Computed values

Q: What does SG4 give for Hf2C in P-31m?
A: The calculated energy gap is 0.0 eV.

Task: estimate the DFT (LDA) result for coesite (silicon(IV) oxide) ((100) biaxial strain, ε = -1.2%).
Answer: calculated min. direct gap 6.016 eV
Experiment gives unstrained SiO2 (P42/mnm) an optical gap of 8.75 eV (single crystal, 290 K, optical absorption threshold).

Task: estimate the DFT-PBEsol result for Hf3ZrO8 in I-42m.
Answer: E_f -3.6 eV atom⁻¹

Task: estimate the DFT-r2SCAN result for KNa4F5 in R-3m (remark: doubtful).
Answer: harmonic mean of the directional hole effective masses 3.425 mₑ

Q: What does SG4 give for Mo8Pd in I4/mmm?
A: The calculated energy gap is 0.0 eV.

Task: estimate the OFR2 result for BaLiN in I4mm.
Answer: cell volume per atom 19 Å³/atom

Q: What does DFT-PBEsol give for CdZrF6 (cadmium hexafluorozirconate) in Fm-3m (at 16 GPa)?
A: The lowest zone-center optical phonon frequency (negative if imaginary) is -148.2 cm^-1, the average electronic part of the relative permittivity is 2.213, the static refractive index n(0) averaged over directions is 1.488 and the refractive index difference ne − no is 0.000.

Q: What does DFT (LDA) give for InGaAl2Sb4 in P-4m2?
A: The calculated energy gap is 0.3 eV.

Q: What does DD-RSH-CAM give for MgGeO3 (magnesium metagermanate) in Pmma?
A: The calculated energy gap is 5.5 eV.
In experiments on MgGeO3 (Pbca), the optical gap is 5.68 eV (polycrystal, 295 K, diffuse reflectance).

Task: estimate the DFT-PBEsol result for HfTaSi2CGe3 in Cm.
Answer: E_f 0.1 eV atom⁻¹

Task: estimate the DFT-r2SCAN result for V2CGe in R3m.
Answer: calculated density 6.625 g/cc, mean NN distance 2.172 angstrom, cell length a 2.968 angstrom, c-axis lattice parameter 18.39 angstrom and min. NN distance for V 2.026 angstrom
Experimentally, V2CGe (P63/mmc) has a density of 6.49 g/cm³ (theoretical density from lattice parameters).

Q: What does DFT-r2SCAN give for Au2TeS in Cmc21?
A: The E_f is 0.0 eV atom⁻¹.